L10 FePt in P4/mmm
functional: r2SCAN meta-GGA
density of states within about 0.2 eV of the Fermi level: 0.569 states/eV per atom
mean Fermi velocity: 5.746 10⁵ m/s
spin polarisation near the Fermi level: -55.17 %
largest spin moment on one atom: 3.351 μB
experiment: ordered moment = 2.8 μB (for Fe, by neutron diffraction, on a bulk sample)

tetragonal Pt₂RhAl₃ in No. 123
functional: r2SCAN+rVV10
density of states within about 0.2 eV of the Fermi level: 0.369 states/eV per atom

HfPdAg in I4mm, +1% uniaxial strain along [110], other dimensions held
functional: HSE06 hybrid DFT
density of states within about 0.2 eV of the Fermi level: 0.259 states/eV per atom
mean Fermi velocity: 7.278 10⁵ m/s

monoclinic HfZr₂TiN₂ in No. 6
functional: WC
density of states within about 0.2 eV of the Fermi level: 0.484 states/eV per atom

rhombohedral Li₃AuF₆ in No. 146
functional: DFT-LDA
remark: doubtful: a missing or small moment may come from starting with too little spin, or none
density of states within about 0.2 eV of the Fermi level: 1.020 states/eV per atom

cubic ZrPt₇ in No. 225, [111] axis strained uniaxially by -1.5%
functional: DFT (PBEsol)
density of states within about 0.2 eV of the Fermi level: 0.986 states/eV per atom
energy relative to the unstrained cell: 3.100 meV/atom
uniaxial stress, positive in tension: -4.282 GPa

tetragonal Pt₄Al in No. 87
functional: DFT (PBEsol)
density of states within about 0.2 eV of the Fermi level: 1.045 states/eV per atom

rhombohedral Ta₂V₃W in No. 166
functional: r2SCAN meta-GGA
remark: doubtful: the average over energy may be far from the value at the Fermi level itself, and can even change the other way
density of states within about 0.2 eV of the Fermi level: 0.497 states/eV per atom

InPSTe2 in Imm2, at 2 GPa
functional: DFT-LDA
density of states within about 0.2 eV of the Fermi level: 0.400 states/eV per atom

hexagonal Y₃NiZn₂Al₃ in No. 189, [0001] axis strained uniaxially by -2%
functional: vdW-DF2
density of states within about 0.2 eV of the Fermi level: 0.671 states/eV per atom
energy relative to the unstrained cell: 1.117 meV/atom
uniaxial stress, positive in tension: -0.761 GPa

monoclinic CuSb in No. 11, 2 GPa
functional: r2SCAN meta-GGA
density of states within about 0.2 eV of the Fermi level: 0.387 states/eV per atom
mean Fermi velocity: 10.04 10⁵ m/s

cubic CeN in No. 225, +1% (111) biaxial strain
functional: DFT-LDA
density of states within about 0.2 eV of the Fermi level: 1.458 states/eV per atom
mean Fermi velocity: 1.960 10⁵ m/s